First-principles data

[PET-OMat-S (machine-learned potential)] cubic TiCoMoAl (space group F-43m) (remark: without LO-TO splitting): highest-frequency Γ mode without LO–TO splitting = 327 cm-1
[rev-vdW-DF2] tetragonal Zn3SeTe2 (space group I-4m2): hole effective mass (harmonic mean over directions) = 0.180 mₑ
[GGA-PBE] hexagonal Zr3Cu4Ge2 (space group P-62m), under uniaxial strain of -1% in the [1-100] direction: calculated band gap Eg = 0.00 eV
[DFT-LDA] rhombohedral TlAl7 (space group R-3m): average volume per atom = 17.7 Å³/atom
[GGA-PBEsol] TiNiAl2 (space group Pmc21), +1% biaxial strain in the (100) plane: a = 4.283 angstrom, b lattice parameter = 5.499 angstrom, c lattice constant = 4.839 angstrom, ρ_calc = 4.678 g/cm³, mean nearest-neighbor separation = 2.623 angstrom, min. Al–1NN distance = 2.597 angstrom
[DFT-LDA] rhombohedral CdNiO2 (space group R-3m) (remark: doubtful): average DOS within approximately ±0.2 eV of the Fermi level = 0.196 states/eV per atom, spin polarisation of the electronic states near the Fermi level = 7.19 %
[GGA-PBEsol] tetragonal La2PtO4 (space group I4/mmm), P = 2 GPa (remark: doubtful): average DOS within approximately ±0.2 eV of the Fermi level = 0.327 states/eV per atom
[SevenNet-l3i5 (machine-learned potential)] rhombohedral ZnSnSeTe (space group R3m) (remark: doubtful: it relaxed to a cell whose proportions differ from the given one's by over 8%): E_f = -0.33 eV/atom
[r²SCAN] tetragonal ordered CsGe0.5Sn0.5BrCl2 (space group I4/mmm): calculated lowest direct band-gap energy E_dir = 0.679 eV
[MACE-MPA-0 (machine-learned potential)] orthorhombic CrVO2S2 (space group Cmmm): bulk modulus B0 = 114 GPa
[GGA-PBE] hexagonal LaFe3Sn2 (space group P6/mmm): a = 5.646 angstrom, c lattice constant = 4.236 angstrom, ρ_calc = 7.723 g/cm³, mean nearest-neighbor separation = 2.770 angstrom, min. Sn–1NN distance = 2.672 angstrom, longest Sn bond length in the first coordination shell = 2.672 angstrom
[GGA-PBEsol] rhombohedral ordered Na0.5Li0.5TaO3 (space group R3): hole effective mass (harmonic mean over directions) = 2.323 mₑ, Hill-averaged shear modulus GH = 81.83 GPa, VRH Young's modulus = 200.4 GPa, single-crystal elastic constant C11 = 228.5 GPa, single-crystal elastic constant C12 = 45.75 GPa
[r2SCAN+rVV10] tetragonal PbCaHf2O6 (space group P4/mmm): calculated lowest direct band-gap energy E_dir = 3.513 eV
[GGA-PBE] LaRu3Pb2 (space group P6/mmm): magnetization M = 0.13 μB per atom
[GGA-PBE] cubic MgTm4Ni (space group F-43m): a = 13.41 angstrom; vs measured: a = 13.429 Å (X-ray diffraction)
[GGA-PBE] rhombohedral ordered In0.5Al0.5As0.5Sb0.5 (space group R3m), in the GaAlAsSb lattice: lowest zone-center optical phonon frequency (negative if imaginary) = 36.66 cm-1